Calculations on Sr4CdS5 (strontium cadmium sulfide) (I4/mmm) with PBEsol yield a C13 of 23.64 GPa, a C33 of 122.7 GPa, a C44 of 24.30 GPa, a ν_VRH of 0.252, an aggregate compressional wave velocity V_P of 4.940 km/s and a polycrystalline transverse sound velocity of 2.844 km/s.
Calculations on Zr4AuCu intermetallic (I422) with HSE06 yield an average DOS within approximately ±0.2 eV of the Fermi level of 0.924 states/eV per atom.
With PBEsol, we obtain for Sn4CSi3 (Amm2) ((001) in-plane biaxial strain of -0.5%) an average DOS within approximately ±0.2 eV of the Fermi level of 0.108 states/eV per atom, an E(ε) − E(0) of 0.405 meV/atom and an average in-plane normal stress (+ tensile, − compressive) of -0.523 GPa.
With AM05, we obtain for Ag (Im-3m) (at 5 gigapascals) an average DOS within approximately ±0.2 eV of the Fermi level of 0.269 states/eV per atom and an average Fermi velocity of 14.12 10⁵ m/s.
Calculations on CuTeAsSe (R3m) with r²SCANh yield a theoretical energy gap of 0.9 eV.
Calculations on CaNb2O6 (calcium niobium oxide) (C2/m) with MACE-MPA-0 (machine-learned potential) yield a G_H of 45.81 GPa, a Young's modulus (Voigt–Reuss–Hill average) of 117.6 GPa, a ν_VRH of 0.283, an aggregate compressional wave velocity V_P of 6.057 km/s, a polycrystalline transverse sound velocity of 3.331 km/s and a Debye characteristic temperature from elastic data of 454.5 K.
With HSE06, we obtain for YAgCuSn intermetallic (F-43m) (cell parameters taken from YAgCuPb) (remark: doubtful) an average Fermi velocity of 9.819 10⁵ m/s.
Calculations on NbMoInC (niobium molybdenum indium carbide) (P-3m1) with r²SCAN yield an average DOS within approximately ±0.2 eV of the Fermi level of 0.502 states/eV per atom, a G_H of 94.22 GPa, a Young's modulus (Voigt–Reuss–Hill average) of 238.9 GPa, a C11 of 279.6 GPa, a C12 of 87.50 GPa and a C13 of 131.0 GPa.
With r²SCAN, we obtain for Fe2Mn intermetallic (Cmcm) a heat of formation of 0.7 eV per atom.
With HISS, we obtain for Fe5Co2Pd intermetallic (R3m) a net spin moment of 2.4 μ_B/atom.
With r²SCAN+D3(BJ), we obtain for ZrS3 (zirconium sulfide) (Cmcm) (at 1.5 gigapascals) a volume per atom of 20 Å³/atom.
With PBEsol, we obtain for CoNiAgCu intermetallic (Pmm2) (under uniaxial strain of -1% in the [001] direction) a volume per atom of 12 Å³/atom.
Calculations on Sc2C (scandium carbide) (P-3m1) with PBEsol+SOC yield an average DOS within approximately ±0.2 eV of the Fermi level of 0.914 states/eV per atom and an average Fermi velocity of 2.082 10⁵ m/s.
Calculations on cubic CaSiO3 perovskite (Pm-3m) with r²SCAN yield a volume per atom of 9 Å³/atom. Experimentally, CaSiO3 (P-1) has a volume of 12.56 Å³/atom (diffraction).
Calculations on Tl2PbGe2Te4 (C2/m) (cell parameters taken from Cs2PbGe2Te4) with r²SCAN yield an average nearest-neighbor distance of 2.917 Å and a ⟨d⟩ from the Tl site to its 14 NNs of 4.109 Å.
With MS-B86bl, we obtain for Ce2MnCuSi4 (cerium manganese copper silicide) (Amm2) an average DOS within approximately ±0.2 eV of the Fermi level of 1.060 states/eV per atom, a near-E_F spin polarization of -6.66 % and a maximum local spin moment of 1.987 μ_B.